{"compound": "monoclinic Ta2W2S5Se3", "space_group": "#8", "method": "optB88-vdW", "density of states within about 0.4 eV of the Fermi energy [states/eV per atom]": 0.406}
{"compound": "tetragonal LaGdV2O6", "space_group": "#123", "method": "GGA-PBE", "remark": "not the ground state", "formation energy per atom [eV per atom]": -2.79}
{"compound": "trigonal CdZn5S6", "space_group": "#156", "method": "MACE-MPA-0 (machine-learned potential)", "volume per atom [Å³ per atom]": 21.2}
{"compound": "orthorhombic GaLuO3", "space_group": "#44", "method": "r2SCAN+D3(BJ)", "volume per atom [Å³ per atom]": 11.1}
{"compound": "Ba2CaIrO6", "space_group": "Fm-3m", "method": "WC", "remark": "not the ground state", "computed band gap E_g [eV]": 0.00}
{"compound": "monoclinic AlTaO4", "space_group": "#13", "method": "GGA-PBE", "computed direct band gap [eV]": 3.948}
{"compound": "monoclinic ZrWMo2N4", "space_group": "#10", "system": "+1.5% uniaxial strain along [010]", "method": "LAK", "density of states within about 0.2 eV of the Fermi energy [states/eV per atom]": 0.451}
{"compound": "rhombohedral GdCo9Cd2", "space_group": "#166", "method": "PBE+U", "cell parameter a [Å]": 4.947, "unit-cell parameter c [Å]": 23.63}
{"compound": "cubic SrTiO3", "space_group": "#221", "system": "+1.5% uniaxial strain along [111]", "observed": "unstrained SrTiO3 (perovskite, Pm-3m): smallest direct gap = 3.75 eV (ellipsometry)", "method": "rSCAN", "computed direct band gap [eV]": 2.462}
{"compound": "orthorhombic HgSO4", "space_group": "#31", "system": "on the lattice of CdSO4", "method": "GGA-PBEsol", "incompressibility [GPa]": 85}
{"compound": "cubic MgCdGa4O8", "space_group": "#216", "method": "GGA-PBEsol", "remark": "doubtful", "harmonic mean of the directional hole effective masses [m_0]": 3.066}
{"compound": "hcp Pd", "space_group": "#194", "system": "-2% biaxial strain in the (10-10) plane", "observed": "unstrained Pd (cubic, Fm-3m): density = 12.02 g/cm³ (293 K)", "method": "GGA-PBEsol", "unit-cell parameter c [Å]": 4.468, "mass per unit volume [g/cc]": 12.26, "average nearest-neighbor distance ⟨d_NN⟩ [Å]": 2.665, "minimum distance from Pd to its nearest neighbors [Å]": 2.665, "maximum distance from Pd to its first-shell neighbors [Å]": 2.763, "strain component in the direction normal to (10-10) [%]": 2.763}
{"compound": "Cd2STe", "space_group": "P-4m2", "method": "HSE06@PBE", "computed band gap E_g [eV]": 1.14}
{"compound": "tetragonal MgCu2O4", "space_group": "#88", "system": "at 1.5 GPa", "method": "revPBE+D3(BJ)", "harmonic mean of the directional hole effective masses [m_0]": 2.863}
{"compound": "2H-CuScO2", "space_group": "P63/mmc", "observed": "CuScO2 (3-layer polytype, R-3m): optical gap = 3.88 eV (powder, UV-vis absorption spectra)", "method": "AM05", "computed direct band gap [eV]": 2.371}
{"compound": "orthorhombic Ge3Si5", "space_group": "#25", "system": "+4.5% biaxial strain in the (001) plane", "method": "GGA-PBEsol", "cell parameter a [Å]": 4.087, "b [Å]": 8.169, "unit-cell parameter c [Å]": 5.314, "mass per unit volume [g/cc]": 3.354, "average nearest-neighbor distance ⟨d_NN⟩ [Å]": 2.423, "minimum distance from Ge to its nearest neighbors [Å]": 2.444}
{"compound": "rhombohedral Li2TaNbO6", "space_group": "#146", "system": "-1% biaxial strain in the (0001) plane", "method": "SevenNet-l3i5 (machine-learned potential)", "volume per atom [Å³ per atom]": 10.9}
{"compound": "tetragonal ZrOSe", "space_group": "#115", "system": "on the lattice of ZrOS", "method": "GGA-PBE", "remark": "doubtful: it relaxed to a cell whose proportions differ from the given one's by over 8%", "m_e* [m_0]": 0.46}
{"compound": "orthorhombic Cu6AlSn", "space_group": "#25", "system": "+3% uniaxial strain along [001]", "method": "SevenNet-0 (machine-learned potential)", "volume per atom [Å³ per atom]": 13.5}
{"compound": "orthorhombic Fe9PtSn2", "space_group": "#65", "method": "GGA-PBEsol", "cell parameter a [Å]": 5.247, "b [Å]": 15.74, "unit-cell parameter c [Å]": 3.731, "mass per unit volume [g/cc]": 10.08, "average nearest-neighbor distance ⟨d_NN⟩ [Å]": 2.588}
{"compound": "trigonal TiMoSTe3", "space_group": "#156", "system": "-2.25% uniaxial strain along [0001]", "method": "DFT-LDA", "volume per atom [Å³ per atom]": 23.0}
{"compound": "monoclinic SnGe2Si2", "space_group": "#8", "system": "+0.5% biaxial strain in the (001) plane", "method": "GGA-PBEsol", "volume per atom [Å³ per atom]": 23.9}
{"compound": "InCuS2", "space_group": "P3m1", "observed": "InCuS2 (I-42d): volume = 21.22 Å³/atom (diffraction)", "method": "PET-OMAD-S (machine-learned potential)", "volume per atom [Å³ per atom]": 18.9}
{"compound": "trigonal In3Al3N4As2", "space_group": "#156", "method": "PBE+D3(BJ)", "density of states within about 0.4 eV of the Fermi energy [states/eV per atom]": 0.249}